Computed values

- Ir1 Li2 Si3 (P63/mmc): phonons alone in r²SCAN, at 300 K r2SCAN electron mean free path at room temperature 5.9 nm
- Bi3 Br3 O2 S1 (P4mm): r²SCAN+rVV10 energy separation between the highest and second-highest valence bands at the VBM k-point 1.02 eV, smallest splitting between the lowest and next conduction bands near the conduction band minimum 0.55 eV, minimum splitting between the top two valence bands near the VBM 0.90 eV, mean effective mass m* of the heavier charge carrier 0.36 m_0
- clinocervantite (antimony tetroxide): HSE06+D3 V/N 12.4 Å³ per atom [expt.: volume = 12.66 Å³/atom (diffraction)]
- KTi2TaS6 (P-31m): r²SCAN+rVV10, for the best-conducting or the mean polarisation lowest plasmon energy ħω_p (highest-conductivity or averaged polarization) 0.99 eV
- Ir1 Li1 Sn1 (Cmcm): DFT-r2SCAN ΔHf -0.34 eV/atom
- I2 La1 O2 Y1 (P4mm): r²SCAN+D4 calculated smallest direct gap 3.80 eV
- Al1 Be2 La1 (R-3m): DFT-r2SCAN ΔHf -0.10 eV/atom
- Cs2AgScF6 (Fm-3m): DFT-HSE06 calculated band gap Eg 5.72 eV